Compound  Symmetry  System  Functional  Result  experiment
rhombohedral Hf2VAl3 intermetallic  R-3m  -  PBEsol  density 8.00 g/cm³; energy above competing phases -1 meV/atom; states at Fermi level 0.42 per eV per atom  -
monoclinic Cu6Zn3Sn3Se4S8  Cm  Pd_Cu  the study of a defect (r2SCAN, against HSE06's band edges)  defect's formation energy in mid-gap, under the growth that favours it 1.39 eV  -
B33 HfPt  Cmcm  -  r2SCAN  volume 18.7 Å³ per atom  HfPt (Pm-3m): volume = 16.85 Å³/atom (diffraction)
triclinic CaZrGeO5  P-1  -  r2SCAN+rVV10  volume 13.1 Å³ per atom  -
Sb4AsTe7  P-3m1  -  r2SCAN+D4  elongation of the equilibrium shape 1; flatness of the equilibrium shape 1.89; share of the equilibrium shape on its main form of face 40 %; mean surface energy of the equilibrium shape 0.22 J/m²; formation energy of a 5 nm particle 0.005 eV per atom; sphericity of the equilibrium shape 0.86  -
monoclinic Ta2VSe2S4  C2/m  -  r2SCAN+rVV10  formation energy -1.11 eV per atom  -
orthorhombic ThSc2Co intermetallic  Cmcm  -  r2SCAN+rVV10  volume 22.2 Å³ per atom  -
orthorhombic titanium palladium germanide TiPdGe  Pnma  -  OFR2  volume 15.2 Å³ per atom  TiPdGe (P-62m): volume = 15.52 Å³/atom (293 K, diffraction)
tetragonal Ti2CuIn intermetallic  P4/mmm  -  r2SCAN+rVV10  shear modulus 66 GPa; Young's modulus 166 GPa  -
Gd8GaAl7O24  P-1  -  r2SCAN  largest atomic moment 6.86 μB; magnetisation 0.00 T; lead of parallel spins over the best other order -2 meV per magnetic atom  -
orthorhombic lanthanum tin oxide La2SnO5  Pnma  -  HSE06  theoretical least direct gap 4.51 eV; theoretical band gap with spin-orbit coupling 4.50 eV; density 6.44 g/cm³; energy above competing phases 52 meV/atom  -
rhombohedral Ca3Nb4O12F2  R-3m  -  r2SCAN  volume 13.5 Å³ per atom  Ca3Nb4O12F2 (P4332): volume = 13.59 Å³/atom (diffraction)
tetragonal barium oxide Ba3O2  I41md  -  r2SCAN+rVV10  formation energy -2.18 eV per atom  -
Ti2V4O9  C2/c  -  r2SCAN+U+rVV10  bulk modulus 205 GPa  -
moissanite-6H (SiC)  -  -  HSE06  complexity factor of the electrons in HSE06 7; electron mass in HSE06, in the lightest direction 0.36 mₑ; electron mass in HSE06, in the heaviest direction 2.12 mₑ; least vertical distance from the electrons' band to the next, near its edge, in HSE06 0.00 eV; assured complexity factor of the electrons in HSE06 7; assured density-of-states mass of the electrons in HSE06 1.81 mₑ  -
triclinic Be16Ge8Si8BiP31  P1  -  r2SCANh  volume 17.3 Å³ per atom  -
monoclinic Zn2Si2AsP3  C2  -  r2SCAN  theoretical least direct gap 1.49 eV  -
orthorhombic gold oxide Au2O3  Fdd2  -  r2SCAN  density 11.06 g/cm³; energy above competing phases -40 meV/atom; cohesive energy 3.17 eV/atom  density = 11.33 g/cm³
Sr2F5  C2/m  -  HSEsol  theoretical least direct gap 5.60 eV; density 3.85 g/cm³; energy above competing phases 42 meV/atom  -
TbMgGa3  Cmcm  (131) surface  r2SCAN  work function 4.04 eV  -
orthorhombic TaNb2Mo2 intermetallic  Cmcm  -  r2SCAN  formation energy -0.13 eV per atom  -
tetragonal Be2GeSiP4  I-4  -  r2SCAN  formation energy -0.39 eV per atom  -
orthorhombic scandium cobalt silicide Sc3Co2Si3(010) surface  Cmcm  -  r2SCAN  work function 3.31 eV  -
orthorhombic TaPt2 intermetallic  Immm  (013) surface plane  r2SCAN  work function 4.99 eV  -